Calculated properties

formula; symmetry; case; theory; remark; result; measured
AuCuSb2; -; (10-10) slab, ~11 Å thick, outermost Sb replaced by In; PBEsol; doubtful; density of states N(E) averaged over approximately EF ± 0.2 eV 0.394 states/eV per atom; -
ilmenite-type lithium metaniobate; -; (10-11) facet, 17.3 Å thick film; PBE; -; E_vac − E_CBM 3.68 eV; LiNbO3 (R3c): electron affinity 1.5 eV
Al2AsSb; P3m1; (11-20) surface, 8.4 Å film; PBE+D3; -; ionization energy 5.17 eV; -
VBrCl; Cm; neutral Cl-on-Br antisite, 36-atom cell; PBE+D3(BJ); -; "calculated width of the largest electronic gap close to EF 1.248 eV; calculated energy gap between occupied and unoccupied states 1.248 eV"; -
PdTa2S5Se; Cm, no. 8; nanosheet, 1 ML; PBE+D3(BJ); -; ΔEf -0.82 eV/atom; -
iron monoboride; Cmcm, no. 63; (001) facet, 5.9 Å thick film; LDA; -; net magnetization 0.69 Bohr magnetons per atom; -
Ga2Al3Sb5; Imm2; -; SCAN; -; calculated band gap 0.93 eV; -
AgAu3As4O12; C2, no. 5; -; HSE06@PBE; -; calculated band gap 2.87 eV; -
ordered MgZnSi0.5Ge0.5O4; Imm2, no. 44; -; PBE; -; "longitudinal wave speed cL in a polycrystal 7.712 km s⁻¹; polycrystalline transverse sound velocity 4.214 km s⁻¹; elastic-constant Debye temperature TD 644.6 K"; -
sodium iron arsenide; P4/nmm, no. 129; (100) facet, 7.7 Å thick film; PET-MAD-S 1.6 (machine-learned potential); -; surface energy γ 1.16 J m⁻²; -
Zr4CrN5; Immm, no. 71; -; PBEsol; -; net magnetization 0.25 Bohr magnetons per atom; -
ordered In0.75Al0.25Sb0.25P0.75; Pmm2, no. 25; -; PBE; -; calculated band gap 0.34 eV; -
IrO2; P42/mnm; (100) surface, 11.3 Å film; PBE; -; density of states N(E) averaged over approximately EF ± 0.2 eV 0.818 states/eV per atom; -
CuBiOTe; P4/nmm, no. 129; (100) facet, 4.1 Å thick film; PBE; -; "mean nearest-neighbour (NN) spacing 2.285 Å; film thickness (nucleus to nucleus) 2.485 Å; minimum nearest-neighbour distance 2.116 Å"; -
CuZnSe2; R3m, no. 160; P substituting for Se (PSe) (next to 3 Cu and 1 Zn), doped with 25% phosphorus; PBEsol; -; "lattice parameter along the a axis 3.820 Å; lattice parameter c 19.23 Å; average bond length at the dopant site (4 nearest neighbors) 2.303 Å; relative change in volume per atom -3.692 %"; -
GaIn5N6; P3m1, no. 156; neutral native In interstitial (In_i), 36-atom supercell, elemental reference states; PBE; -; formation energy E_f 4.08 eV; -
Ta3C2P; R32, no. 155; -; PBEsol; -; incompressibility 258 GPa; -
FeTi2S2Se2; C2/m, no. 12; (001) facet, 10.5 Å thick film; PBE; doubtful; electron work function 4.81 eV; -
carbon; R-3m, no. 166; nanosheet, 5L; LDA; -; electron work function 4.67 eV; C (graphene, P63/mmc): work function 4.34 eV (monolayer, film)
CoAg; R-3m, no. 166; (11-20) facet, 9.5 Å thick film; PBEsol; -; net magnetization 0.89 Bohr magnetons per atom; -
Hf2VSe6; -; nanosheet; MS2; doubtful: it includes the strain energy of another functional's geometry; ΔEf -1.12 eV/atom; -
Pt3In5Al; P3m1, no. 156; neutral In vacancy (VIn) (site 2 of 5), 36-atom supercell, elemental reference states; PBE; doubtful: it includes the strain energy of another functional's geometry; formation energy E_f 1.15 eV; -
Cd3HgZnTe5; Cm; (010) surface, 9.1 Å film; PBE; doubtful: it includes the strain energy of another functional's geometry; surface energy γ 0.23 J m⁻²; -
SnSi2Ge3; Cm, no. 8; (010) facet, 4.0 Å layer with hydrogen surface passivation; PBE; -; calculated min. direct gap 2.022 eV; -